First-principles data

[PET-MAD-S 1.6 (machine-learned potential)] CdHgSe2 (P3m1), neutral Hg vacancy (V_Hg) (site 2 of 3), relative to the pure elements, supercell of 36 atoms: defect formation energy = 2.31 eV
[GGA-PBEsol] Ta2MoCo9 (P-3m1), neutral Co vacancy (V_Co) (next to 8 Co, 1 Mo and 3 Ta), 36-atom simulation cell: density of states within about 0.4 eV of the Fermi energy = 0.983 states/eV per atom
[SevenNet-0 (machine-learned potential)] MgCr5Te8 (F-43m): average volume per atom = 27.7 Å^3/atom
[HSE] Ga2Al2PAs3 (Pmm2): average volume per atom = 22.2 Å^3/atom
[r²SCAN] MgAgSn (F-43m), neutral Mg-on-Ag antisite defect (Mg_Ag), 24-atom simulation cell: average outward relaxation of the first-neighbor shell around the defect = 0.099 Å, max. displacement of host atoms = 0.173 Å
[r²SCAN] InGa5P3As3 (Pmm2), neutral P-on-Ga antisite defect (P_Ga) (next to 3 As and 1 P), 24-atom simulation cell: average outward relaxation of the first-neighbor shell around the defect = 0.018 Å, max. displacement of host atoms = 0.143 Å
[r²SCAN] CaZnSi (P63/mmc), (11-20) surface, 6.3 Å film: E_surf = 1.31 J m⁻²
[HSE] sillimanite (Al2SiO5), As incorporated on the Si sublattice (As_Si), site fraction 1/4: theoretical largest energy gap near the Fermi level = 2.530 eV, theoretical occupied-unoccupied gap = 1.794 eV, total magnetic moment per cell = 1 μ_B, maximum site-projected spin moment = 0.205 μ_B [observed: undoped Al2SiO5 (Pnma): band gap = 9.1 eV (single crystal, XPS valence edge plus core-level electron energy loss onset)]